Formula, Space group, measured, Theory, Remark, Result
cubic barium titanate, -, volume = 12.89 Å³/atom (diffraction), Hartree-Fock+SOC, -, volume 12.8 Å^3/atom
half-Heusler VFeSb, -, -, PBEsol, -, minimum optical phonon frequency ω_min at the Γ point (imaginary modes negative) 222.2 cm-1
wurtzite gallium nitride, -, band gap = 3.39 eV (bulk), HSE06, -, theoretical Eg 3.19 eV
calcium hydride, "Fm-3m, No. 225", -, r²SCAN, -, isotropic shear modulus μ (Hill approximation) 34.21 GPa; polycrystalline Young's modulus (Hill) 82.16 GPa; total energy with respect to the Pnma structure 25.78 meV atom⁻¹; Hill-averaged Poisson ratio 0.201; longitudinal wave speed cL in a polycrystal 7.215 km/s
AuSb, Cmcm, -, PBEsol, -, volume 24.3 Å^3/atom
MgGeN2O8, "C2/m, No. 12", -, MACE-MPA-0+D3(BJ) (machine-learned potential), doubtful: it relaxed to a cell whose proportions differ from the given one's by over 8%; without LO-TO splitting, ω_max(Γ) 1468 cm-1
TiPt2Ni, "P4/mmm, No. 123", -, optPBE-vdW, -, minimum optical phonon frequency ω_min at the Γ point (imaginary modes negative) 83.47 cm-1
VAu, Pmma, -, PBEsol, -, transverse sound velocity vt of the polycrystalline aggregate 2.152 km/s; Debye temperature ΘD from the average sound velocity 293.7 K